First-principles data

Rb2Co3MnF12 in R-3m was studied in PBE+U, where its cell volume per atom equals 15.9 Å³/atom.

Within PET-OMat-S+D3(BJ) (machine-learned potential), AlB3N3P in Pmm2 (at 4.5 GPa) is found to have a cell volume per atom of 10.5 Å³/atom.

Within DFT (PBEsol), Au2AgBi in P-6m2, no. 187 is found to have a calculated density of 13.20 g/cc and an average distance from the Bi site to its 6 nearest neighbors of 2.876 angstrom.

Os4GeSi3 in R3, no. 146 was studied in DFT (PBE), where its calculated energy band gap equals 0.44 eV.

A 2D sheet of MoReS2Se2 was studied in rSCAN (remark: doubtful), where its work function φ equals 4.89 eV.

HfZrTiN3 in P3m1, no. 156 was studied in SCAN, where its density of states within about 0.2 eV of the Fermi energy equals 0.330 states/eV per atom.

Within SevenNet-l3i5 (machine-learned potential), Li2TaNbO6 in R-3, no. 148 (+1.6% (0001) biaxial strain) is found to have a cell volume per atom of 11.2 Å³/atom.

Within DFT (PBEsol), Mn2Sb in P4/nmm, no. 129 (remark: not the ground state) is found to have a cell volume per atom of 15.5 Å³/atom. Experimentally, Mn2Sb (P4/nmm) has a volume of 18.17 Å³/atom (diffraction).

Within GW (G₀W₀@PBEsol), Sn2ZrTiO6 in Fm-3m, no. 225 is found to have a calculated energy band gap of 2.14 eV.

Within DFT (r2SCAN), Mg2AgCd in Fm-3m, no. 225 (remark: without LO-TO splitting) is found to have a highest Γ-point phonon frequency of 225 cm-1.

ThTiB4 in Cmmm, no. 65 (at the lattice parameters of ThVB4) was studied in DFT (r2SCAN) (remark: without LO-TO splitting), where its highest Γ-point phonon frequency equals 882 cm-1.

Within PET-MAD-S 1.6 (machine-learned potential), Zr4SSe6Te in P3m1 (remark: doubtful: it includes the strain energy of another functional's geometry) is found to have a formation enthalpy of -1.52 eV/atom.

CuZnSn2O6 in R3, no. 146 was studied in DFT (PBE), where its Fermi-level density of states equals 0.487 states/eV per atom, its degree of spin polarisation around EF equals -100 % and its largest atomic spin magnetic moment equals 0.629 μB.

Within PET-OMat-S (machine-learned potential), CuCo7 in P4/mmm, no. 123 is found to have a c44 of 131.2 GPa.

Within TPSS, LiNiSSe in P3m1, no. 156 is found to have a density of states within about 0.4 eV of the Fermi energy of 0.595 states/eV per atom.

CrTa2VO8 in Cmmm, no. 65 was studied in PBE+U, where its magnetic moment equals 0.00 μ_B/atom.